evGW0@r2SCAN predicts that wurtzstannite copper zinc tin sulfide (remark: doubtful) has a calculated widest gap near the Fermi level of 0.495 eV.
HSE06 gives chalcopyrite AIS a calculated widest gap near the Fermi level of 1.467 eV and a calculated gap between filled and empty levels of 1.467 eV. When AgInS2 (I-42d) is measured, the band gap is 1.9 eV (chalcopyrite, direct, at unspecified low temperature, electroreflectance).
OFR2 gives C$_\text{Se}$ (site 1 of 3) in HfSe$_{3}$ (hafnium triselenide) [P2$_{1}$/m, no. 11] (site fraction 1/24) a calculated widest gap near the Fermi level of 0.414 eV and a calculated gap between filled and empty levels of 0.414 eV. When undoped HfSe3 (ZrSe3 type, P21/m) is measured, the optical gap is 1.02 eV (diffuse reflectance spectroscopy).
r²SCAN predicts that In$_{4}$Al$_{2}$P$_{3}$As$_{3}$ [P3m1, no. 156] has a calculated widest gap near the Fermi level of 1.095 eV and a calculated gap between filled and empty levels of 1.095 eV.
GGA-PBEsol gives zinc orthosilicate-V [Imma, no. 74] a calculated widest gap near the Fermi level of 2.183 eV and a calculated gap between filled and empty levels of 2.183 eV. When Zn2SiO4 (willemite, R-3) is measured, the band gap is 5.4 eV.
DD-r2SCANH predicts that Va$_\text{Te}$[0] (site 2 of 3) in ordered Mg$_{0.25}$Cd$_{0.75}$Se$_{0.25}$Te$_{0.75}$ [R3m, no. 160] (32-site supercell) has a calculated widest gap near the Fermi level of 1.979 eV and a calculated gap between filled and empty levels of 1.979 eV.
RS-DDH gives K$_{2}$Pb$_{2}$O$_{3}$ [I2$_{1}$3, no. 199] a calculated widest gap near the Fermi level of 2.833 eV and a calculated gap between filled and empty levels of 2.833 eV.
GW (G0W0 from r2SCAN) gives Sn$_{3}$Pt$_{2}$S$_{10}$ [C2/m, no. 12] a calculated widest gap near the Fermi level of 2.258 eV and a calculated gap between filled and empty levels of 2.258 eV.
DD-RSH-CAM predicts that MgCd$_{5}$Te$_{6}$ [P2, no. 3] has a calculated widest gap near the Fermi level of 2.055 eV and a calculated gap between filled and empty levels of 2.055 eV.
HSE06 predicts that Na substituting for Li (site 1 of 2) in Li2ZnSnSe4 [Pc] (1 in 8) has a calculated widest gap near the Fermi level of 2.601 eV and a calculated gap between filled and empty levels of 2.601 eV. Experimentally, undoped Li2ZnSnSe4 (monoclinic, Pc) has a band gap of 1.87 eV.
HSE06 predicts that RbLi2YCl6 [R-3] has a calculated widest gap near the Fermi level of 6.733 eV and a calculated gap between filled and empty levels of 6.733 eV.
GGA-PBEsol predicts that Zn$_\text{Ga}$ in InGaWO$_{6}$ [P-42$_{1}$m, no. 113] (site fraction 1/4) has a calculated widest gap near the Fermi level of 1.621 eV and a calculated gap between filled and empty levels of 0.000 eV.
HSE06 predicts that Ga$_\text{Bi}$ in Bi$_{2}$O$_{2}$Se (bismuth oxyselenide) [I4/mmm, no. 139] (site fraction 1/10) has a calculated widest gap near the Fermi level of 1.259 eV and a calculated gap between filled and empty levels of 1.259 eV.
LDA predicts that Va$_\text{Zr}$[0] in a sheet of Zr$_{2}$TiS$_{6}$ (27-site supercell) has a calculated widest gap near the Fermi level of 0.878 eV and a calculated gap between filled and empty levels of 0.878 eV.
GGA-PBEsol predicts that NaSnF$_{2}$Cl [P2$_{1}$/m, no. 11] has a calculated widest gap near the Fermi level of 3.474 eV and a calculated gap between filled and empty levels of 3.474 eV.
LDA gives In substituting for Al in a sheet of AlAsSiS (1 in 12) a calculated widest gap near the Fermi level of 1.925 eV and a calculated gap between filled and empty levels of 1.925 eV.
DSH gives Mg$_\text{Tl}$ (site 1 of 2) in RbScTl$_{2}$I$_{6}$ [R3, no. 146] (site fraction 1/6) a calculated widest gap near the Fermi level of 1.920 eV, a calculated gap between filled and empty levels of 1.692 eV, a net spin moment of the cell of 1 μB and a largest spin moment on one atom of 0.813 μB.
GW (G0W0 from PBEsol) predicts that Zn$_\text{i}$[0] in Rb$_{2}$CaZn$_{2}$Se$_{4}$ [C2/m, no. 12] (36-site supercell) has a calculated widest gap near the Fermi level of 2.215 eV and a calculated gap between filled and empty levels of 2.215 eV.
HSE06 predicts that LiLa$_{2}$AuO$_{2}$Te$_{2}$ [P-4m2, no. 115] has a calculated widest gap near the Fermi level of 2.015 eV and a calculated gap between filled and empty levels of 2.015 eV.
HSE06 gives Mg$_\text{In}$ (next to 2 As and 2 P) in In$_{2}$Ga$_{4}$P$_{3}$As$_{3}$ [P1, no. 1] (site fraction 1/4) a calculated widest gap near the Fermi level of 0.820 eV and a calculated gap between filled and empty levels of 0.000 eV.
r²SCAN predicts that O$_\text{i}$[0] in RbAuCl$_{4}$ (rubidium tetrachloroaurate(III)) [C2/c, no. 15] (36-site supercell) has a calculated widest gap near the Fermi level of 1.609 eV and a calculated gap between filled and empty levels of 1.609 eV. Measurements on undoped RbAuCl4 (layered ABX4 type, monoclinic, C2/c) find an optical gap of 2.37 eV (powder absorption spectroscopy).
r2SCAN0 predicts that Ca$_\text{i}$[0] in CaSnBr$_{4}$ [C2/m, no. 12] (36-site supercell) (remark: doubtful) has a calculated widest gap near the Fermi level of 2.556 eV.
LDA gives BaScAsO$_{5}$ [C2/c, no. 15] a calculated widest gap near the Fermi level of 3.034 eV and a calculated gap between filled and empty levels of 3.034 eV.
HSE06 gives a 2D sheet of BiAsSe$_{3}$ a calculated widest gap near the Fermi level of 1.274 eV and a calculated gap between filled and empty levels of 1.274 eV.